## CsRb3I4 [Pm-3m]
PBEsol results
density: 3.671 g/cm³
mean distance to the nearest neighbour: 3.701 Å
lattice constant a: 7.403 Å
mean distance from Rb to its 6 nearest neighbours: 3.701 Å
mean distance from Cs to its 6 nearest neighbours: 3.701 Å

## Ge3Si [P-4m2, no. 115], (001) plane strained biaxially by -3%
MACE-MPA-0 (machine-learned potential) results
volume: 21.8 Å³/atom

## TiTaCN [P4/mmm, no. 123]
PBEsol results
remark: without LO-TO splitting
highest zone-center phonon: 632 cm-1

## Be [P63/mmc, no. 194]
PBE results
volume: 7.9 Å³/atom
expt.: volume 8.11 Å³/atom (diffraction)

## AuCu3-type Pt3Y
PW91 results
density of states within about 0.2 eV of the Fermi level: 0.682 states/eV per atom
mean Fermi velocity: 4.106 10⁵ m/s

## zinc-blende BP
TPSS results
calculated band gap: 1.37 eV
expt.: band gap 2.0 eV (adamantine, 300 K)

## chalcopyrite ZnSnSb2
PBEsol results
volume: 31.1 Å³/atom

## antifluorite Na2Se, -3% [001] uniaxial strain
PET-OMAD-S (machine-learned potential) results
mean lattice thermal conductivity at 300 K: 3.805 W/(m K)
lattice thermal conductivity across the c axis at 300 K: 3.833 W/(m K)
lattice thermal conductivity along the c axis at 300 K: 3.749 W/(m K)
mean lattice thermal conductivity at 300 K with a single isotope of each element: 3.841 W/(m K)

## rock-salt SrTe [Fm-3m, no. 225], at p = 0.5 GPa
WC results
hole mass (harmonic mean over directions): 0.326 m_e

## InAlPSb [P3m1, no. 156]
PBE results
formation energy: -0.15 eV/atom

## hcp Mg
PBEsol results
volume: 22.5 Å³/atom
expt.: volume 23.24 Å³/atom (diffraction)

## wurtzite AlN, at p = 6 GPa
PET-OMAD-S (machine-learned potential) results
volume: 10.2 Å³/atom
expt.: AlN (P63mc) at ambient pressure: volume 10.43 Å³/atom (diffraction)